DFT results

compound; space group; case; method; result; expt.
Li2Co5GeB2; P4/mbm, no. 127; double counting: fixed, bands: r2scan, kelvin: 600; r²SCAN+DMFT at 600 K with a fixed double counting; magnetic-ion contribution to the states at the poorer edge of the DMFT gap (0 if there is no gap or a wide band sets it) 0.00 %; -
PbMgO3; R-3, no. 148; -; AFQMC on cohesion (against r²SCAN); cohesive energy correction ΔE_coh from AFQMC 0.11 eV per atom; -
La2GdO3; P-3m1; -; r2SCAN; net magnetic moment μ 0.00 μB per atom; -
CuAlSeS; Pmm2, no. 25; -; the RPA on formation and cohesion (on r²SCAN's orbitals); "E_f (RPA) -0.92 eV per atom; RPA atomization energy per atom 3.82 eV per atom"; -
BaMg2RhH8; P-3m1, no. 164; -; r2SCAN; first-step weight loss due to H2 release 0.11 %; -
CaPd5As2; I4/mmm, no. 139; -; r2SCAN; net magnetic moment μ 0.00 μB per atom; -
MnNi6Al; P4/mmm; -; r2SCAN; "maximum local magnetic moment 3.54 μ_B; saturation magnetic polarisation Js 0.85 T; magnitude of the spin polarisation P at the Fermi energy 21 %; energy of the lowest non-ferromagnetic order relative to the ferromagnetic state 26 meV per magnetic atom"; Mn0.5Al0.5Ni3 (alloy, Pm-3m): saturation moment per atom 0.465 μB (Spontaneous magnetisation extrapolated to 0 K)
Y2HgO4; C2/m; -; r2SCAN; enthalpy of formation -2.90 eV per atom; -
brownmillerite (tetracalcium aluminoferrite); -; -; r²SCAN+U; "V_avg (vs. Li, lower cutoff 1.5 V) 1.75 V; lithium storage capacity with a lower cutoff voltage of 1.5 V 331 mAh/g; volume change on Li uptake down to 1.5 V 19 %; capacity fraction attributable to Fe if fully reduced 100 %"; -
half-Heusler titanium nickel tin; -; -; r2SCAN; "volumetric mass density 7.27 g/cm^3; energy relative to competing phases -144 meV/atom; energy of cohesion 4.78 eV per atom"; density 7.14 g/cm³ (AgAsMg type, powder, X-ray density)
Ca2Nb2O7 (calcium pyroniobate); Cmcm, no. 63; -; r2SCAN; enthalpy of formation -3.15 eV per atom; Ca2Nb2O7 (P21): formation enthalpy -3346 kJ/mol (298.15 K)
Sc2Ni2Sn; P4/mbm, no. 127; (201)-oriented surface, no spin; r2SCAN; surface energy σ 1.34 J/m²; -